First-principles data

According to HSE06, KIO2F2 in Pca21 has a formation energy from the elements of -1.45 eV atom⁻¹. Experiment gives KIO2F2 (Pca21) a formation enthalpy of -876.5 kJ/mol (298 K, solution calorimetry).

According to rev-vdW-DF2, CuSn3O4 in I4mm, No. 107 (remark: doubtful) has a formation energy from the elements of -1.20 eV atom⁻¹.

According to r²SCAN, K2Fe2AlGaH12 in C2, No. 5 has a formation energy from the elements of -0.16 eV atom⁻¹.

According to PBEsol, Co6CuAg2Al6 in Fmmm, No. 69 has a formation energy from the elements of -0.22 eV atom⁻¹.

At the HSE06 level, BaPdSi3 in I4mm, No. 107 (remark: doubtful: it includes the strain energy of another functional's geometry) shows a formation energy from the elements of -0.53 eV atom⁻¹.

According to PET-OMat-S+D3(BJ) (machine-learned potential), ScSbSe2Te in Cm, No. 8 has a formation energy from the elements of -0.87 eV atom⁻¹.

According to MACE-MPA-0 (machine-learned potential), BaSr3Au2O in Immm has a formation energy from the elements of -1.14 eV atom⁻¹.

According to SevenNet-0 (machine-learned potential), AgZnGaS3 in Cm, No. 8 has a formation energy from the elements of -0.59 eV atom⁻¹.

According to HSE06, PbSnO3 (lead metastannate) in I4/mcm, No. 140 has a formation energy from the elements of -1.40 eV atom⁻¹.

At the TM level, Ba2MgGa7 in P-4m2, No. 115 (remark: doubtful: it includes the strain energy of another functional's geometry) shows a formation energy from the elements of -0.46 eV atom⁻¹.

At the HSE06 level, MgCd8 in I4/mmm shows a formation energy from the elements of -0.03 eV atom⁻¹.

According to r²SCAN, HfZrTaTe6 in Cm (remark: doubtful: it includes the strain energy of another functional's geometry) has a formation energy from the elements of -0.78 eV atom⁻¹.

According to BEEF-vdW, CaMg5AlGa in C2/c, No. 15 (remark: doubtful: it includes the strain energy of another functional's geometry) has a formation energy from the elements of -0.10 eV atom⁻¹.

At the r2SCAN-L level, IrPtTe6 in R-3 (remark: doubtful: it includes the strain energy of another functional's geometry) shows a formation energy from the elements of -0.18 eV atom⁻¹.

According to r²SCAN, CaZnSe2 in Cmmm, No. 65 has a formation energy from the elements of -1.34 eV atom⁻¹.

According to r²SCAN, ScPSe in P4/nmm, No. 129 (remark: doubtful: it relaxed to a cell whose proportions differ from the given one's by over 8%) has a formation energy from the elements of -1.40 eV atom⁻¹.

At the PET-OMat-S (machine-learned potential) level, Tl5Br4I in C2/m, No. 12 shows a formation energy from the elements of -0.96 eV atom⁻¹.

According to WC, SnP2 in Pa-3, No. 205 (remark: doubtful: it includes the strain energy of another functional's geometry) has a formation energy from the elements of -0.03 eV atom⁻¹.

According to PBEsol, K2TlCl3 in Immm, No. 71 has a formation energy from the elements of -1.66 eV atom⁻¹.

At the HSE06 level, CoPt2Rh12 in I4/m, No. 87 shows a formation energy from the elements of -0.06 eV atom⁻¹.

According to LDA, Rb2OsF6 in Fm-3m (remark: doubtful: it includes the strain energy of another functional's geometry) has a formation energy from the elements of -2.40 eV atom⁻¹.

According to PBEsol+D3(BJ), Mg2PbS3 in P-3m1, No. 164 (remark: doubtful: it includes the strain energy of another functional's geometry) has a formation energy from the elements of -1.25 eV atom⁻¹.

According to vdW-DF-C09, Mg2TiAu3 in P4/mmm (remark: doubtful: it includes the strain energy of another functional's geometry) has a formation energy from the elements of -0.54 eV atom⁻¹.

According to optB86b-vdW, VMoAs4 in Cm, No. 8 (remark: doubtful: it includes the strain energy of another functional's geometry) has a formation energy from the elements of -0.33 eV atom⁻¹.